1. Cu2S3Si (P2_1/c, #14): r2SCAN meta-GGA cell volume per atom 18 Å^3/atom
2. Mn2Ga5 (P4/mbm): r2SCAN meta-GGA (remark: the magnetic order is undecided) magnetization M 0.7 Bohr magnetons per atom [measured: saturation moment per atom 0.3871 μB (magnetisation measurement)]
3. KSr(CO3)F (P-6m2): HSE06 hybrid DFT calculated direct gap Eg^dir 5.91 eV [measured: optical gap 6.36 eV (single crystal, UV transmission cut-off wavelength)]
4. Bi2OSr4 (I4mm, #107): HSE06 hybrid DFT calculated energy band gap 1.4 eV
5. CrO6SbSr2 (11-1) (C2/m, #12): r²SCAN+U surface energy γ 1.4 J m-2
6. Co3Ga4Ru (Pmmm, #47): r2SCAN meta-GGA magnetization M 0.0 Bohr magnetons per atom
7. BaSn3S4 (Pm): r²SCAN+rVV10 enthalpy of formation -1.0 eV atom⁻¹
8. AsMg2P3Si2 (C2, #5): r2SCAN meta-GGA enthalpy of formation -0.5 eV atom⁻¹
9. Ag3PTe4 (Pmn2_1, #31): r²SCAN+rVV10 magnetization M 0.0 Bohr magnetons per atom
10. Be4SbO7 (F-43m): the RPA on formation and cohesion (on r²SCAN's orbitals) cohesive energy in the random-phase approximation 5.10 eV atom⁻¹, ΔEf^RPA -2.38 eV atom⁻¹
11. YAuS2 (R-3m): HSE06 hybrid DFT calculated energy band gap 2.9 eV
12. MoO6V3 (R-3, #148): r²SCAN+U enthalpy of formation -2.4 eV atom⁻¹
13. inverse trirutile Cr2O6W (P4_2/mnm, #136): r²SCAN+U volumetric mass density 6.81 g cm⁻³, energy relative to the most stable decomposition products -19 meV atom⁻¹ [measured: density 6680 kg/m³]
14. double perovskite Ba2O6SbY: G0W0 with spin-orbit coupling calculated energy band gap 6.3 eV
15. HfAuGa (P-6m2): r2SCAN meta-GGA cell volume per atom 18 Å^3/atom
16. B10F12 (110) (I4_1/a, #88): r²SCAN+rVV10 surface energy γ 0.2 J m-2
17. Ni2Sc2Sn (P4/mbm, #127): r2SCAN meta-GGA volumetric mass density 6.44 g cm⁻³, energy relative to the most stable decomposition products 12 meV atom⁻¹, cohesive energy Ec 4.72 eV atom⁻¹, density of states at the Fermi energy 0.70 per eV per atom
18. orthorhombic Co2Si: r2SCAN meta-GGA K0 235 GPa
19. MnAlB4 (P6/mmm), double counting: fixed, bands: pbesol, kelvin: 600: PBEsol+DMFT at 600 K with a fixed double counting percentage of magnetic-ion-derived states at the poorer edge of the DMFT gap Eg, reported as 0 if Eg is zero or set by a wide band 0.00 %, site-averaged persistent magnetic moment μ_Mn in DMFT 2.86 Bohr magnetons
20. BeTe2Zn (P-4m2, #115): the RPA on a reaction (on r²SCAN's orbitals) RPA-computed energy cost of separating out solid Te 1.03 eV per Te atom
21. PtTi3 (321) (Pm-3n, #223): r2SCAN meta-GGA work function 3.7 eV
22. 2H-CsF3Ni: r²SCAN+U enthalpy of formation -2.6 eV atom⁻¹
23. P2Ti (210) (Pnma, #62): r2SCAN meta-GGA surface energy γ 1.1 J m-2
24. Fe3MnZr2 (P6_3/mmc, #194): r²SCAN with spin-orbit coupling in second variation orbital moment mL of the most magnetic atom calculated with r²SCAN -0.008 Bohr magnetons
25. orthorhombic B12C2Mg: r2SCAN meta-GGA cell volume per atom 7 Å^3/atom
26. Ba3Fe2O6 (Cmce, #64): r²SCAN+U calculated direct gap Eg^dir 2.97 eV
27. Be2MgTe3 (Cmc2_1, #36): r2SCAN meta-GGA shear modulus μ 27 GPa, Young's modulus 69 GPa
28. orthorhombic LaO3Sc, start: HSE06: G0W0 from HSE06 (with r²SCAN's spin-orbit coupling added) lowest direct HSE06+G0W0 bandgap with SOC 7.12 eV, Eg^dir − Eg (HSE06+G0W0, with SOC) 0.00 eV
29. Ba2CaO6W (I4/m, #87): derived from the RPA on formation and cohesion (on r²SCAN's orbitals) RPA formation energy per O atom -5.07 eV
30. Co2O3Sc2Se2 (013) (Immm, #71): r2SCAN meta-GGA ionization potential (IP) 4.7 eV
31. Bi2ClLaO4 (P2_1/c, #14): r2SCAN meta-GGA magnetization M 0.0 Bohr magnetons per atom
32. V2Mn3Ga (Cmmm): r2SCAN meta-GGA shear modulus μ 77 GPa, Young's modulus 181 GPa